DFT results

Calculations on RbGaHf2O6 (P4/mmm, no. 123) (under 7.5 GPa pressure) with HSE06@PBE yield a calculated band gap of 3.39 eV.

Calculations on KOsOCl4 (C2/m, no. 12) with LDA yield a magnetic moment of 0.00 μB/atom.

In the lab, FeAl (Pm-3m) shows a formation enthalpy of -50 kJ/mol, or -0.26 eV/atom (thermochemical measurement). Calculations on iron monoaluminide (Pnma, no. 62) with WC (remark: doubtful: it includes the strain energy of another functional's geometry) yield a formation energy of -0.26 eV/atom.

Calculations on TiCo6Si5 (Cmmm, no. 65) (under 3 GPa pressure) with r2SCAN (remark: doubtful) yield a volume of 10.8 Å³/atom.

With PBEsol, we obtain for Ba3SnTe4 (Pmm2, no. 25) a lowest optical phonon at the zone centre (negative if imaginary) of 24.92 cm⁻¹.

Calculations on Zr2VSb (P4/mmm) with PET-OMat-S (machine-learned potential) yield a lowest optical phonon at the zone centre (negative if imaginary) of 120.2 cm⁻¹.

Calculations on In2SnSi3O11 (P1, no. 1) with r²SCAN+D3(BJ) (remark: doubtful) yield a hole mass (harmonic mean over directions) of 5.191 m_e.

Calculations on MgVO3 (Cmcm, no. 63) ((010) in-plane biaxial strain of -2%) with HSE06 yield a calculated band gap of 3.96 eV.

Calculations on C8H8I4 (P21/c, no. 14) (in the unit cell of C8H8Br4) with rVV10 yield a calculated band gap of 2.14 eV.

Calculations on VMo2NbO8 (P2/m, no. 10) (+1% biaxial strain in (100), no Poisson relaxation) with PBEsol yield a density of states within about 0.4 eV of the Fermi level of 0.588 states/eV per atom, an energy relative to the unstrained cell of 3.298 meV/atom and a mean in-plane stress, positive in tension of 5.345 GPa.

Calculations on Nb12MoW3 (I4/mmm) (+1% biaxial strain in the (001) plane) with MACE-MPA-0 (machine-learned potential) yield a volume of 17.8 Å³/atom.

Calculations on CaSn2 (R-3m) with PBEsol yield a volume of 30.5 Å³/atom.